* wurtzite GaAs in P63mc, -3% biaxial strain in the (11-20) plane: TPSSh theoretical Eg^dir 1.000 eV, E_strain 20.76 meV/atom, mean in-plane normal stress in the tension-positive convention -4.858 GPa; vs measured: unstrained GaAs (sphalerite, F-43m): band gap = 1.43 eV (at Γ)
* strontium indium oxide SrIn2O4 in No. 227: HSE theoretical Eg^dir 3.312 eV; vs measured: SrIn2O4 (tunnel structure, Pnma): band gap = 3.6 eV
* trigonal LiNbO3, ε_biax = -1% in the (0001) plane: HSE theoretical Eg^dir 5.128 eV; vs measured: unstrained LiNbO3 (R3c): smallest direct gap = 4.12 eV (optical absorption)
* Cd4HgS4Te in No. 44, ε_biax = +2% in the (001) plane: HSE theoretical Eg^dir 1.177 eV, E_strain 3.199 meV/atom, mean in-plane normal stress in the tension-positive convention 0.928 GPa
* gold tungsten sulfide Au2WS4 in No. 121: r2SCAN+rVV10 theoretical Eg^dir 1.348 eV
* beryllium zinc telluride BeZnTe2 in No. 115, +1.5% axial strain along [001] at fixed cross-section: HSE theoretical Eg^dir 2.897 eV
* niobium vanadium oxide Nb3VO10 in No. 6: mTASK theoretical Eg^dir 2.620 eV
* Sb4Se4TeS in No. 10, ε_biax = -1% in the (001) plane: HSE06+D3(BJ) theoretical Eg^dir 0.157 eV, E_strain 1.626 meV/atom, mean in-plane normal stress in the tension-positive convention -1.022 GPa
* Zn4SeS2Te in No. 8, uniaxially strained by +1.2% along [100]: DD-RSH-CAM theoretical Eg^dir 2.039 eV
* Cu2HgGeSTe2Se in No. 8: HSE (remark: doubtful) theoretical Eg^dir 0.509 eV
* yttrium scandium indium nitride Y2Sc2InN5 in No. 160: rVV10 theoretical Eg^dir 1.214 eV
* calcium magnesium sulfide Ca5MgS6 in No. 12: HSE theoretical Eg^dir 4.212 eV